Simulation summary

Crystal & Symmetry & Functional & Result & expt. \\
\hline
Mg4YCu2 & R-3m & PBEsol & elastic stiffness constant C$_{33}$ 110.2 GPa; elastic stiffness constant C$_{44}$ 22.94 GPa; Poisson's ratio (Voigt–Reuss–Hill average) 0.275; longitudinal acoustic velocity (polycrystalline average) 4.970 km s⁻¹; isotropic aggregate V$_S$ 2.768 km s⁻¹; elastic Debye temperature θ$_D$ 342.5 K & - \\
Tl$_2$ZnSiTe$_4$ & I$\bar{4}$2m, #121 & PBEsol & elastic stiffness constant C$_{33}$ 66.75 GPa; elastic stiffness constant C$_{44}$ 17.02 GPa; Poisson's ratio (Voigt–Reuss–Hill average) 0.276; longitudinal acoustic velocity (polycrystalline average) 2.601 km s⁻¹; isotropic aggregate V$_S$ 1.448 km s⁻¹; elastic Debye temperature θ$_D$ 156.0 K & - \\
MgScGa & P6$_3$/mmc, #194 & PBEsol & elastic stiffness constant C$_{33}$ 160.6 GPa; elastic stiffness constant C$_{44}$ 43.06 GPa; Poisson's ratio (Voigt–Reuss–Hill average) 0.213; longitudinal acoustic velocity (polycrystalline average) 5.751 km s⁻¹; isotropic aggregate V$_S$ 3.474 km s⁻¹; elastic Debye temperature θ$_D$ 430.2 K & - \\
Ti$_8$Al$_2$C$_3$N$_3$ & P$\bar{3}$m1, #164 & PBEsol & elastic stiffness constant C$_{33}$ 350.0 GPa; elastic stiffness constant C$_{44}$ 153.7 GPa; Poisson's ratio (Voigt–Reuss–Hill average) 0.194 & - \\
Sc3Zn2Ga & P-3m1 & PBEsol & elastic stiffness constant C$_{33}$ 189.6 GPa; elastic stiffness constant C$_{44}$ 41.50 GPa; Poisson's ratio (Voigt–Reuss–Hill average) 0.262; longitudinal acoustic velocity (polycrystalline average) 5.391 km s⁻¹; isotropic aggregate V$_S$ 3.060 km s⁻¹; elastic Debye temperature θ$_D$ 386.4 K & - \\
BaPt$_2$Zn$_2$ & I4/mmm, #139 & PBEsol & elastic stiffness constant C$_{33}$ 132.1 GPa; elastic stiffness constant C$_{44}$ 34.53 GPa; Poisson's ratio (Voigt–Reuss–Hill average) 0.372; longitudinal acoustic velocity (polycrystalline average) 3.463 km s⁻¹; isotropic aggregate V$_S$ 1.561 km s⁻¹; elastic Debye temperature θ$_D$ 192.0 K & - \\
ordered InSbS$_{1.5}$Te$_{1.5}$ & R3m, #160 & rVV10 & elastic stiffness constant C$_{33}$ 42.83 GPa; elastic stiffness constant C$_{44}$ 8.11 GPa; Poisson's ratio (Voigt–Reuss–Hill average) 0.370 & - \\
ReW$_2$Ni$_{12}$ & I4/m, #87 & PBEsol & elastic stiffness constant C$_{33}$ 362.3 GPa; elastic stiffness constant C$_{44}$ 166.9 GPa; highest zone-center phonon frequency of the computed cell 297.3 cm⁻¹; formation energy referenced to the I4/m phases of ReNi$_4$ and WNi$_4$ -2.335 meV per atom; Poisson's ratio (Voigt–Reuss–Hill average) 0.312; longitudinal acoustic velocity (polycrystalline average) 5.836 km s⁻¹ & - \\
SnGe$_8$C & R3m, #160 & PBEsol & elastic stiffness constant C$_{33}$ 155.7 GPa; elastic stiffness constant C$_{44}$ 38.99 GPa; Poisson's ratio (Voigt–Reuss–Hill average) 0.263; Vickers hardness predicted by an empirical model 5.952 GPa; longitudinal acoustic velocity (polycrystalline average) 4.743 km s⁻¹; isotropic aggregate V$_S$ 2.691 km s⁻¹ & - \\
CsClF6 & R-3m & PBEsol & elastic stiffness constant C$_{33}$ 14.99 GPa; elastic stiffness constant C$_{44}$ 2.91 GPa; Poisson's ratio (Voigt–Reuss–Hill average) 0.357; longitudinal acoustic velocity (polycrystalline average) 2.155 km s⁻¹; isotropic aggregate V$_S$ 1.017 km s⁻¹; elastic Debye temperature θ$_D$ 129.9 K & - \\
SrCa$_2$Zn$_2$Ga$_7$ & R$\bar{3}$m, #166 & r²SCAN & elastic stiffness constant C$_{33}$ 110.6 GPa; elastic stiffness constant C$_{44}$ 37.61 GPa; highest zone-center phonon frequency of the computed cell 217.4 cm⁻¹; formation energy referenced to the R$\bar{3}$m phases of SrCa$_2$Zn$_9$ and SrCa$_2$Ga$_9$ -52.33 meV per atom; Poisson's ratio (Voigt–Reuss–Hill average) 0.249; longitudinal acoustic velocity (polycrystalline average) 4.382 km s⁻¹ & - \\
NbV$_5$W$_4$ & P4/mmm, #123 & PBEsol & elastic stiffness constant C$_{33}$ 366.8 GPa; elastic stiffness constant C$_{44}$ 42.86 GPa; Poisson's ratio (Voigt–Reuss–Hill average) 0.389; longitudinal acoustic velocity (polycrystalline average) 5.076 km s⁻¹; isotropic aggregate V$_S$ 2.165 km s⁻¹; elastic Debye temperature θ$_D$ 299.7 K & - \\
AgZn$_2$GaO$_4$ & I$\bar{4}$2m, #121 & PBEsol & elastic stiffness constant C$_{33}$ 138.5 GPa; elastic stiffness constant C$_{44}$ 24.84 GPa; Poisson's ratio (Voigt–Reuss–Hill average) 0.416; longitudinal acoustic velocity (polycrystalline average) 5.171 km s⁻¹; isotropic aggregate V$_S$ 1.957 km s⁻¹; elastic Debye temperature θ$_D$ 284.7 K & - \\
TiNi$_{12}$Sb$_3$ & P4/mmm, #123 & HSE06 & elastic stiffness constant C$_{33}$ 257.9 GPa; elastic stiffness constant C$_{44}$ 80.23 GPa; Poisson's ratio (Voigt–Reuss–Hill average) 0.340 & - \\
Mo5B2P & I4/mcm & PBEsol & elastic stiffness constant C$_{33}$ 384.5 GPa; elastic stiffness constant C$_{44}$ 148.9 GPa; Poisson's ratio (Voigt–Reuss–Hill average) 0.308; longitudinal acoustic velocity (polycrystalline average) 7.225 km s⁻¹; isotropic aggregate V$_S$ 3.806 km s⁻¹; elastic Debye temperature θ$_D$ 550.8 K & Debye temperature = 501 K (tetragonal Cr5B3 type, ceramic, calorimetric, heat capacity) \\
TaMoSi & P$\bar{6}$2m, #189 & PBEsol & elastic stiffness constant C$_{33}$ 352.7 GPa; elastic stiffness constant C$_{44}$ 153.3 GPa; Poisson's ratio (Voigt–Reuss–Hill average) 0.277; longitudinal acoustic velocity (polycrystalline average) 6.086 km s⁻¹; isotropic aggregate V$_S$ 3.378 km s⁻¹; elastic Debye temperature θ$_D$ 453.8 K & - \\